PET-OMat-S (machine-learned potential) run on ScTiMn₄ (No. 123) finished: lowest zone-center optical phonon frequency (negative if imaginary) = 117.0 1/cm
HSE06 hybrid DFT run on NbPt (No. 221) (remark: doubtful: it includes the strain energy of another functional's geometry) finished: energy relative to the Pmma phase = 435.0 meV atom⁻¹
r2SCAN meta-GGA run on SnCuO2 (P21/m) finished: ΔE_f = -0.97 eV/atom
HSE06 hybrid DFT run on K3VTe4 (I-43m) finished: unit-cell parameter a = 8.522 Å, ρ = 3.642 g/cm^3, mean distance to the closest neighbouring atom = 2.865 Å
r2SCAN meta-GGA run on ordered SrZr₀.₇₅Hf₀.₂₅O₃ (No. 123), under 2 GPa finished: unit-cell parameter a = 4.123 Å, c = 16.50 Å, ρ = 5.889 g/cm^3, mean distance to the closest neighbouring atom = 2.228 Å, average of the 6 shortest interatomic distances from the Hf site = 2.054 Å
HSE06 hybrid DFT run on Ni2RhAl5 (Imm2) finished: ΔE_f = -0.60 eV/atom
HSE06 hybrid DFT run on CaFe₂Si₂ (No. 139), [001] axis strained uniaxially by -3% (remark: doubtful) finished: V/N = 16.5 Å³/atom
HSE06 hybrid DFT run on ordered In₀.₆Ga₀.₄As (No. 119) (remark: doubtful: it includes the strain energy of another functional's geometry) finished: ΔE_f = -0.39 eV/atom
vdW-DF2 run on Mg₆Te₅Se (No. 12) finished: ΔE_f = -0.91 eV/atom
r2SCAN meta-GGA run on SrRhBr₆ (No. 166) (remark: doubtful: it includes the strain energy of another functional's geometry) finished: ΔE_f = -1.19 eV/atom
LAK run on ScGaBr6 (Fm-3m), on the lattice of YGaBr6 (remark: doubtful) finished: harmonic mean of the directional hole effective masses = 1.219 m_0
N12 run on MgAg2SiTe4 (I-42m), -1% uniaxial strain along [110] finished: conduction-band effective mass = 0.11 m_0
r2SCAN meta-GGA run on ordered Sn₀.₅Si₆.₅Pb (No. 111), (001)-plane biaxial strain: -2.4% finished: V/N = 22.2 Å³/atom
PET-OMat-S (machine-learned potential) run on RuPN (P21/c) finished: ΔE_f = -0.12 eV/atom
r2SCAN meta-GGA run on Co₃Mo₂Al (No. 123) finished: calculated energy gap = 0.00 eV
LAK run on rhombohedral BaTiO₃ finished: V/N = 13.3 Å³/atom; vs measured: volume 12.84 Å³/atom (diffraction)